Calculated properties

GaAlAsSb (space group P3m1), Ge_Sb (next to 4 Ga), substituted fraction x = 1/9 by hybrid DFT (HSE06) (remark: doubtful) → calculated widest gap near the Fermi level 0.284 eV
InAl3P2Sb2 (space group P3m1) by evGW@r2SCAN → calculated widest gap near the Fermi level 1.165 eV, calculated gap between filled and empty levels 1.165 eV
alpha-CaF2, Gd_Ca, substituted fraction x = 1/8 by hybrid DFT (HSE06) → calculated widest gap near the Fermi level 8.615 eV, calculated gap between filled and empty levels 0.073 eV, net spin moment of the cell 7.998 μB, largest spin moment on one atom 7.258 μB [lab value: undoped CaF2 (Fm-3m): band gap = 12.2 eV]
M-type YTaO4, Mo_Ta, dopant: Mo, 12.5% by hybrid DFT (HSE06) → calculated widest gap near the Fermi level 2.340 eV, calculated gap between filled and empty levels 2.252 eV, net spin moment of the cell 1 μB, largest spin moment on one atom 0.551 μB [lab value: undoped YTaO4 (C2/c): optical gap = 5.0 eV (single crystal, absorption edge from Tauc plots of polarized transmittance)]
Bi5SbTe9 (space group P3m1), Sn_Bi (site 4 of 5), substituted fraction x = 1/15 by r2SCAN+D3(BJ) → calculated widest gap near the Fermi level 0.429 eV, calculated gap between filled and empty levels 0.000 eV
ordered In0.625Al0.375As (space group P222) by HISS → calculated widest gap near the Fermi level 1.558 eV, calculated gap between filled and empty levels 1.558 eV
LiHg2TlS4 (space group I-42m), P_S, substituted fraction x = 1/16 by rVV10 → calculated widest gap near the Fermi level 0.261 eV, calculated gap between filled and empty levels 0.000 eV
In4Al3AsSb6 (space group Cm) by PBE0-1/3 → calculated widest gap near the Fermi level 2.181 eV, calculated gap between filled and empty levels 2.181 eV
Sr2SnO4 (space group Cmce), Ti_Sn, substituted fraction x = 1/4 by HISS → calculated widest gap near the Fermi level 5.977 eV, calculated gap between filled and empty levels 5.977 eV [lab value: undoped Sr2SnO4 (Cmce): optical gap = 4.6 eV (roughly, at an unstated temperature, by optical absorption)]
Ba2UMnO6 (space group Fm-3m), V_Mn (q = 0), 40-atom supercell by DFT-PBEsol → calculated widest gap near the Fermi level 1.289 eV, calculated gap between filled and empty levels 0.000 eV
Ba2TiSnO6 (space group Pmm2), P_O (site 1 of 5), substituted fraction x = 1/24 by hybrid DFT (HSE06) → calculated widest gap near the Fermi level 1.385 eV, calculated gap between filled and empty levels 1.385 eV, net spin moment of the cell 1 μB, largest spin moment on one atom 0.459 μB
ilmenite-type MgGeO3 by DFT (LDA) → calculated widest gap near the Fermi level 4.131 eV, calculated gap between filled and empty levels 4.131 eV [lab value: MgGeO3 (Pbca): optical gap = 5.68 eV (polycrystal, 295 K, diffuse reflectance)]
Ni2Mo3O8 (space group P63mc), Nb_Mo, substituted fraction x = 1/6 by hybrid DFT (HSE06) (remark: doubtful: the cells may differ in a second way, such as a distortion that only some of them made, so their differences needn't come from the stated change) → calculated widest gap near the Fermi level 1.276 eV, calculated gap between filled and empty levels 1.276 eV, net spin moment of the cell 7 μB [lab value: undoped Ni2Mo3O8 (polar hexagonal A2Mo3O8 (kamiokite type), P63mc): band gap = 1.7 eV (single crystal, optical transmittance)]
ZrTiGe2O8 (space group P2), V_O (q = 0) (next to 1 Ge and 1 Ti), 24-atom supercell by optB86b-vdW → calculated widest gap near the Fermi level 1.305 eV, calculated gap between filled and empty levels 1.305 eV
ScGaAlInN4 (space group Pm), Ti_Sc, substituted fraction x = 1/4 by hybrid DFT (HSE06) → calculated widest gap near the Fermi level 2.808 eV, calculated gap between filled and empty levels 0.000 eV
ordered Ge0.25Si0.75 (space group P-4m2) by B3PW91 → calculated widest gap near the Fermi level 1.511 eV, calculated gap between filled and empty levels 1.511 eV